Ti4CuNi in P4/mmm | EAM (force field) (remark: doubtful: it relaxed to a cell whose proportions differ from the given one's by over 8%) | polycrystalline shear modulus in the Voigt-Reuss-Hill approximation 37.13 GPa | Young's modulus (Voigt–Reuss–Hill average) 100.5 GPa | C11 128.5 GPa | C12 104.1 GPa | C13 108.2 GPa | C33 131.3 GPa
L12 TiIr3, Mo-on-Ti substitution (Mo_Ti), 1 in every 8 substituted | r2SCAN+SOC | near-Fermi-level density of states (DOS, window half-width ≈ 0.4 eV) 0.613 states/eV per atom
beta-CeZnPO, neutral P-site vacancy (V_P), supercell size: 32 atoms | DFT (PBEsol) | near-Fermi-level density of states (DOS, window half-width ≈ 0.4 eV) 1.653 states/eV per atom | spin polarisation of the electronic states near the Fermi level 69.27 % | total magnetization of the cell 7.593 μB | maximum spin magnetic moment on a single atom 0.731 μB
(100) LaAg2Si2 surface in I4/mmm, no. 139, film thickness 8.5 Å | r2SCAN+D3(BJ)+SOC | workfunction 3.8 eV
MgSc4PtCu2 in R-3m | HSEsol | near-Fermi-level density of states (DOS, window half-width ≈ 0.4 eV) 0.575 states/eV per atom
AuIn2 in Fm-3m, no. 225 | MS-PBEl | near-Fermi-level density of states (DOS, window half-width ≈ 0.4 eV) 0.306 states/eV per atom
ScMnRh2 in Fm-3m, no. 225 | PBEsol+DMFT | maximum long-time d-shell magnetic moment in the paramagnetic phase 3.999 μB | largest unscreened (instantaneous) d-shell local moment 4.096 μB
BaAgVTe3 in P21/m, (010) surface, 8.5 Å film | PET-OMat-S (machine-learned potential) | γ_surf 0.3 J/m^2
fergusonite lanthanum niobate, Ge-on-Nb substitution (Ge_Nb), 1 in every 4 substituted | hybrid DFT (HSE06) | computed widest band gap in the vicinity of the Fermi level 4.871 eV | computed energy of the lowest unoccupied state relative to the highest occupied state 0.131 eV | total magnetization of the cell 1 μB | maximum spin magnetic moment on a single atom 0.336 μB [lab value: undoped LaNbO4 (monoclinic fergusonite, C2/c): band gap 4.35 eV (powder, UV-vis diffuse reflectance)]
Li3Ag2O4 in C2/m, no. 12 | AM05 | near-Fermi-level density of states (DOS, window half-width ≈ 0.4 eV) 0.439 states/eV per atom
ZrInSn in Cmcm, (001) surface, 8.3 Å film | DFT (r2SCAN) | workfunction 4.1 eV
Cs4KH5, thin film exposing the (11-20) face, ~9 Å thick, indexed on the ordered crystal's axes, outermost Cs replaced by Tl | DFT (PBEsol) | E_vac − E_VBM 4.0 eV
double perovskite barium ytterbium niobate, S-on-O substitution (S_O), 1 in every 18 substituted | hybrid DFT (HSE06) (remark: 4f levels left out) | computed widest band gap in the vicinity of the Fermi level 3.650 eV | computed energy of the lowest unoccupied state relative to the highest occupied state 3.650 eV
HfTi5Nb2N8 in I4/mmm, neutral N vacancy (next to 1 Hf, 2 Nb and 3 Ti), 32-atom cell, from the pure elements | DFT (r2SCAN) | formation enthalpy 2.5 eV
Ti2WSi2 in P4/mbm, neutral Ti vacancy, 30-atom cell | hybrid DFT (HSE06) | near-Fermi-level density of states (DOS, window half-width ≈ 0.4 eV) 0.345 states/eV per atom
lead dioxide in Pnma, no. 62, Br-on-O substitution (Br_O) (4-fold site), 1 in every 16 substituted | DFT (r2SCAN) | lattice constant a 9.745 angstrom | b lattice parameter 3.445 angstrom | unit-cell edge length c 5.663 angstrom | average distance from the dopant site to its 4 nearest neighbors 2.830 angstrom | atomic volume change ΔΩ/Ω0 18.12 %
NbPdGa in I4mm, (110) surface, 12.3 Å film | DFT (r2SCAN) | mean nearest-neighbour distance 2.624 angstrom | film thickness (nucleus to nucleus) 10.74 angstrom | minimum distance between any two atoms 2.476 angstrom
Lu3NbO7 in Cmcm | DFT (r2SCAN) (remark: doubtful) | me* 2.14 m_e
RhAu8 in I4/mmm, no. 139 | N12 | near-Fermi-level density of states (DOS, window half-width ≈ 0.2 eV) 0.494 states/eV per atom
NiAuIn4 in P4/mmm, neutral Ni vacancy, 24-atom cell | AM05 | near-Fermi-level density of states (DOS, window half-width ≈ 0.4 eV) 0.417 states/eV per atom
Be7FeCu8 in I4/mmm, no. 139, pair in the close arrangement | hybrid DFT (HSE06) | near-Fermi-level density of states (DOS, window half-width ≈ 0.4 eV) 0.241 states/eV per atom | spin polarisation of the electronic states near the Fermi level -14.93 % | total magnetization of the cell 6.139 μB | maximum spin magnetic moment on a single atom 3.160 μB
Cd2Hg4ZnTe7 in Cm, no. 8, Bi-on-Te substitution (Bi_Te) (site 4 of 7), 1 in every 21 substituted | r2SCAN+D4 | energy of substitution 2.1 eV
(010) Sc4HfN5 surface in Immm, no. 71, film thickness 4.5 Å | DFT (r2SCAN) | near-Fermi-level density of states (DOS, window half-width ≈ 0.2 eV) 0.339 states/eV per atom
(11-20) Na2ThF6 surface in P-31m, no. 162, film thickness 11.3 Å | DFT (PBEsol) | E_vac − E_VBM 7.9 eV